PBEsol run on InAuAl2P4 (Pmm2) finished: volume = 21.6 Å³ per atom
PBEsol+D3(BJ) run on Ga3AlN2P2 (Cmm2) finished: volume = 15.1 Å³ per atom
SevenNet-0 (machine-learned potential) run on C15 Fe2Zr finished: volume = 14.6 Å³ per atom [observed: volume = 14.83 Å³/atom (diffraction)]
PET-OMAD-S (machine-learned potential) run on InAl2AsSb2 (Cm) finished: volume = 28.5 Å³ per atom
PBE+D3 run on Hg2H (P-3m1, trigonal) finished: volume = 18.4 Å³ per atom
PET-OMat-S (machine-learned potential) run on PtCoFe6 (P4/mmm, tetragonal), +0.8% biaxial strain in the (100) plane finished: volume = 12.5 Å³ per atom
SevenNet-l3i5 (machine-learned potential) run on Ag4Pt (Immm, orthorhombic) finished: volume = 17.5 Å³ per atom
LDA run on In2ZnP2I2 (R3m, rhombohedral) finished: volume = 28.7 Å³ per atom
PET-OMAD-S (machine-learned potential) run on LiPd2Pb (Fm-3m) finished: volume = 16.3 Å³ per atom [observed: volume = 16.26 Å³/atom (diffraction)]
r2SCAN run on AgBiO2 (P4mm), at 3 GPa finished: volume = 14.6 Å³ per atom
PBE run on GaN, +2.4% biaxial strain in the (0001) plane finished: volume = 12.2 Å³ per atom [observed: unstrained GaN (P63mc): volume = 11.52 Å³/atom (diffraction)]
rev-vdW-DF2 run on ordered WSe1.5Te0.5 (P3m1, trigonal) finished: volume = 21.7 Å³ per atom
CHGNet 0.3.0 (machine-learned potential) run on RuTiSrBaO6 (P4mm, tetragonal), -1.5% biaxial strain in the (110) plane finished: volume = 12.7 Å³ per atom
PBE run on Cu5Pt (C2/m, monoclinic) finished: volume = 12.7 Å³ per atom
r2SCAN run on PbSiGe2 (P-4m2), -1% biaxial strain in the (001) plane finished: volume = 25.7 Å³ per atom
LDA run on TlO4Cl (F-43m, cubic), +0.75% biaxial strain in the (110) plane finished: volume = 16.7 Å³ per atom [observed: unstrained TlO4Cl (F-43m): volume = 18.36 Å³/atom (diffraction)]
PW91 run on ordered Mg0.5Zn0.5O (I-42d, tetragonal) finished: volume = 12.2 Å³ per atom
r²SCAN+rVV10 run on rock-salt NaF (Fm-3m) finished: volume = 11.8 Å³ per atom [observed: volume = 12.44 Å³/atom (303 K, diffraction)]
SevenNet-0 (machine-learned potential) run on half-Heusler MnPtSn (F-43m) finished: volume = 20.1 Å³ per atom [observed: volume = 20.47 Å³/atom (diffraction)]
rVV10 run on PbSnGe2Se4 (Pm, monoclinic) finished: volume = 27.4 Å³ per atom
PBEsol run on Ba2N (R-3m) finished: volume = 33.6 Å³ per atom [observed: volume = 35.03 Å³/atom (293 K, diffraction)]
PBE run on AgInO (P4/mmm, tetragonal) finished: volume = 18.1 Å³ per atom
PBEsol run on W2NbSi6 (C222, orthorhombic) finished: volume = 13.6 Å³ per atom
PBE run on NiFe5O8 (R-3m, rhombohedral) (remark: not the ground state) finished: volume = 10.7 Å³ per atom